Computed values

When the InRh₃Mg₂ (100) surface (Cmmm, no. 65) (11.0 Å slab) is calculated with BEEF-vdW (remark: doubtful: it includes the strain energy of another functional's geometry), the specific surface energy is 1.6 J/m2.
We ran r2SCAN+D3(BJ) on a neutral V(Cl) center in Sr₂CuO₂Cl₂ (SCOC) (I4/mmm, no. 139) (pure-element reservoirs, 35-atom supercell) and found that its energy of formation is 3.5 eV.
When the double perovskite calcium magnesium tungstate (010) surface (8.3 Å slab) is calculated with HISS+SOC, the calculated band gap E_g is 4.1 eV.
We ran PBEsol on Ag₂TiHf (P4mm, no. 99) and found that its D(E) averaged from about 0.2 eV below to about 0.2 eV above E_F is 0.569 states/eV per atom, its avg. Fermi velocity v_F is 4.076 10⁵ m/s, its G_Hill is 57.66 GPa, its E_VRH is 151.0 GPa, its c11 is 174.4 GPa and its c12 is 111.0 GPa.
We ran HSE06 on the Ir₅MoTi₄ (110) surface (P4/mmm, no. 123) (4.0 Å slab) (remark: doubtful: it includes the strain energy of another functional's geometry) and found that its specific surface energy is 2.5 J/m2.
When Cu₂SnS₃ (dicopper tin trisulfide) (Cc, no. 9) is calculated with LDA (remark: doubtful: it includes the strain energy of another functional's geometry), the formation energy per atom is -0.4 eV atom⁻¹. In the lab, it shows a formation enthalpy of -264 kJ/mol (from its formation enthalpy from sulphides).
When a Br(Se) center in NbCs₂SeCl₅ (I4mm, no. 107) (substituted fraction x = 1/4) is calculated with PET-OMat-S (machine-learned potential), the substitutional energy is -0.9 eV.
When a freestanding sheet of Bi₅SbS₂Te₇ (Cm, no. 8) (thickness 1 layer) is calculated with HISS, the calculated lowest direct band-gap energy E_dir is 1.616 eV and the orientationally averaged effective hole mass (harmonic average) is 0.531 m₀.